Computed values

According to DFT-r2SCAN, CoHfIrSi2 [Cmme, #67] has a ΔH_f of -0.81 eV atom⁻¹.
At the DFT-r2SCAN level, BaIn2 [P4/nmm, #129] shows a ΔH_f of -0.60 eV atom⁻¹.
According to PW91, Cr2TeO6 [P42/mnm] (remark: not the ground state; doubtful: it includes the strain energy of another functional's geometry) has a ΔH_f of -1.59 eV atom⁻¹.
At the DFT (LDA) level, GeSb4SiZn2 [Pc, #7] shows a ΔH_f of 0.05 eV atom⁻¹.
At the LAK level, AlBa2O6Ta [Fm-3m, #225] shows a ΔH_f of -3.34 eV atom⁻¹.
According to DFT-r2SCAN, Ba3Nb2O9Sn [Cmmm, #65] (remark: doubtful: it includes the strain energy of another functional's geometry) has a ΔH_f of -2.87 eV atom⁻¹.
At the DFT-PBEsol level, ordered In0.5Ga0.5N [I-42d, #122] shows a ΔH_f of -0.30 eV atom⁻¹.
At the LAK level, AlO6Pb2V [Amm2, #38] (remark: doubtful: it includes the strain energy of another functional's geometry) shows a ΔH_f of -2.28 eV atom⁻¹.
Experimentally, HfO4Si (I41/amd) has a formation enthalpy of -2050 kJ/mol, or -3.542 eV/atom (powder, 298 K, drop solution calorimetry). At the DFT-PBEsol level, HfO4Si [I-4m2, #119] (remark: doubtful) shows a ΔH_f of -2.94 eV atom⁻¹.
At the PET-MAD-S 1.6 (machine-learned potential) level, Al3Ga2InN6 [Cm, #8] shows a ΔH_f of -1.02 eV atom⁻¹.
According to DFT-PBE, O6RuSnSr2 [Fm-3m, #225] has a ΔH_f of -1.93 eV atom⁻¹.
At the PBE+D3(BJ) level, ReSTe [R3m] shows a ΔH_f of -0.10 eV atom⁻¹.
According to PET-OMat-S (machine-learned potential), Sb4Ga3BN8 [Pm] has a ΔH_f of 0.16 eV atom⁻¹.
At the DFT-PBE level, Ba2O4Sn [Pnma, #62] (remark: doubtful: it includes the strain energy of another functional's geometry) shows a ΔH_f of -2.21 eV atom⁻¹.
At the DFT-PBEsol level, C2GaMn6Sn [P4/mmm, #123] shows a ΔH_f of -0.15 eV atom⁻¹.
Experimentally, O3W (P21/c) has a formation enthalpy of -199 kcal/mol, or -2.16 eV/atom. At the DFT-r2SCAN level, tetragonal O3W [P4/ncc, #130] (remark: doubtful: it includes the strain energy of another functional's geometry) shows a ΔH_f of -2.25 eV atom⁻¹.
At the r2SCAN+D3(BJ) level, CuIn [R-3m, #166] (remark: doubtful: it includes the strain energy of another functional's geometry) shows a ΔH_f of 0.20 eV atom⁻¹.
At the DFT (LDA) level, AlO3Sc [I4/mcm, #140] (remark: doubtful: it includes the strain energy of another functional's geometry) shows a ΔH_f of -3.54 eV atom⁻¹.
According to SevenNet-0 (machine-learned potential), VPtSSe3 [P3m1] (remark: doubtful: it includes the strain energy of another functional's geometry) has a ΔH_f of -0.51 eV atom⁻¹.
According to PBE+D3(BJ), ordered Cd0.2Hg0.8Se [I-4m2, #119] has a ΔH_f of -0.30 eV atom⁻¹.
According to PBE+U, Mn2Ni3O18V4 [P-1, #2] has a ΔH_f of -1.83 eV atom⁻¹.
According to DFT (LDA), AgCuSn2 [P3m1, #156] (remark: doubtful: it includes the strain energy of another functional's geometry) has a ΔH_f of 0.18 eV atom⁻¹.
According to DFT (LDA), ordered Mg0.5Zn0.5Te [R3m, #160] has a ΔH_f of -0.59 eV atom⁻¹.
At the DFT-PBEsol level, Al3As3Zr10 [P-62m, #189] (remark: doubtful: it includes the strain energy of another functional's geometry) shows a ΔH_f of -0.73 eV atom⁻¹.
According to SCAN, S10Ta3V [Amm2, #38] (remark: doubtful: it includes the strain energy of another functional's geometry) has a ΔH_f of -0.72 eV atom⁻¹.
According to DFT-PBE, ordered Na0.5Li0.5S [P3m1, #156] has a ΔH_f of -0.87 eV atom⁻¹.
At the RPBE level, CsLaSn2O6 [I-42m] (remark: doubtful: it includes the strain energy of another functional's geometry) shows a ΔH_f of -1.71 eV atom⁻¹.
Experimentally, B4C (R-3m) has a formation enthalpy of -73.6 kJ/mol. According to MACE-MPA-0 (machine-learned potential), rhombohedral B4C [R-3m] has a ΔH_f of -0.06 eV atom⁻¹.
According to rVV10, BiGe2SbSe5 [R3m, #160] has a ΔH_f of -0.27 eV atom⁻¹.
When H2Mg (P42/mnm) is measured, the formation enthalpy is -75.3 kJ/mol (298.15 K). At the DFT-PBE level, H2Mg [Pnma, #62] (remark: doubtful: it includes the strain energy of another functional's geometry) shows a ΔH_f of -0.10 eV atom⁻¹.
According to DFT-PBEsol, NbSe5Ta [Pm, #6] (remark: doubtful: it includes the strain energy of another functional's geometry) has a ΔH_f of -0.37 eV atom⁻¹.
At the SevenNet-0 (machine-learned potential) level, ordered Si0.75Ge0.25O2 [Cm, #8] shows a ΔH_f of -2.31 eV atom⁻¹.